Simulation summary

Formula & Space group & System & Theory & Remark & Result & expt. \\
\hline
Rh2PdZn3 & P4/mmm & biaxially strained by +0.5% in the (100) plane & PBEsol+DMFT & - & largest lasting moment of a d shell in the paramagnet 0.072 μB; largest instantaneous moment of a d shell 1.043 μB; mass enhancement of the quasiparticles 1.131 & - \\
ilmenite-type magnesium metagermanate & - & ε = -3% along [0001], all other strain components zero & AM05 & - & theoretical smallest direct gap 4.197 eV & unstrained MgGeO3 (Pbca): optical gap 5.68 eV (polycrystal, 295 K, diffuse reflectance) \\
BaPd2Zn & R-3m & - & optB88-vdW & - & volume 24.0 Å³/atom & - \\
Cd5ZnSe4Te2 & Cm & - & DFT (PBEsol) & - & electron effective mass 0.06 m_e & - \\
Cu3P (tricopper phosphide) & Pm-3m & - & DFT (r2SCAN) & - & volume 20.4 Å³/atom & Cu3P (P63cm): volume 12.61 Å³/atom (diffraction) \\
Ag2ZnSiS4 & Pmn2_1 & biaxially strained by -1% in the (001) plane & DFT (PBEsol) & without LO-TO splitting & highest zone-center phonon 525 cm-1 & - \\
Cu2MnSiS3Te & Cm & - & HISS & not the ground state & volume 20.7 Å³/atom & - \\
delafossite copper indium oxide & R-3m & +1.5% uniaxial strain parallel to [11-20] & hybrid DFT (HSE06) & - & lattice constant c 17.29 Å; density 6.322 g/cm³; mean distance to the nearest neighbour 1.921 Å; shortest distance from Cu to its first shell of neighbours 1.837 Å; longest distance from Cu to its first shell of neighbours 1.837 Å; mean transverse strain -0.380 % & unstrained CuInO2 (delafossite, R-3m): a = 3.292, c = 17.388 Å \\